First-principles data

At the DFT-LDA level, WSi2 (space group Fm-3m, cubic) shows a volume of 16.2 Å³ per atom. In the lab, WSi2 (I4/mmm) shows a volume of 13.48 Å³/atom (diffraction). According to DFT (PBE), Cs2NaBiI6 (space group I4/mmm, tetragonal) has a volume of 49.2 Å³ per atom. According to rev-vdW-DF2, NbW3S8 (space group Pmm2, orthorhombic) has a volume of 18.2 Å³ per atom. At the PBE+D3(BJ) level, WReSe4 (space group P-6m2, hexagonal) (at 2 GPa) shows a volume of 18.9 Å³ per atom. According to DFT (PBE), CoIrAl2 (space group P4/mmm, tetragonal) has a volume of 12.7 Å³ per atom. At the MACE-MPA-0 (machine-learned potential) level, AlB2-type HfB2 (+0.8% biaxial strain in the (0001) plane) shows a volume of 10.1 Å³ per atom. Experimentally, unstrained HfB2 (P6/mmm) has a volume of 9.90 Å³/atom (diffraction). At the PET-MAD-S 1.6 (machine-learned potential) level, ordered Rb0.5Li0.5Au (space group P4/mmm, tetragonal) (at 2 GPa) shows a volume of 21.7 Å³ per atom. At the DFT (PBEsol) level, chalcopyrite BeGeP2 shows a volume of 17.4 Å³ per atom. According to PET-OMat-S+D3(BJ) (machine-learned potential), SnSeS (space group P1) has a volume of 24.3 Å³ per atom. According to DFT (PBEsol), ordered Cd0.5Zn0.5S (space group R3m, rhombohedral) (-2.4% uniaxial strain along [0001]) has a volume of 21.7 Å³ per atom. According to DFT-LDA, LiPt4Au2Cd (space group Pmmm, orthorhombic) (+2.4% biaxial strain in the (001) plane) has a volume of 15.5 Å³ per atom. At the PET-MAD-S 1.6 (machine-learned potential) level, Pb3STe2 (space group I4/mmm, tetragonal) (-2.4% uniaxial strain along [001]) shows a volume of 31.7 Å³ per atom. At the DFT (PBEsol) level, A15 Mo3Ir (-1.2% biaxial strain in the (001) plane) shows a volume of 14.8 Å³ per atom. At the DFT (PBEsol) level, NbCd3 (space group Pm-3m) shows a volume of 19.0 Å³ per atom. As measured, it has a volume of 18.72 Å³/atom (diffraction). At the DFT (PBE) level, ordered Ta0.5Nb0.5P (space group Imm2, orthorhombic) (-0.5% uniaxial strain along [100]) shows a volume of 15.9 Å³ per atom. At the WC level, rutile VO2 (space group P4_2/mnm, tetragonal) (no spin) shows a volume of 9.6 Å³ per atom. In the lab, VO2 (P42/mnm) shows a volume of 9.77 Å³/atom (diffraction).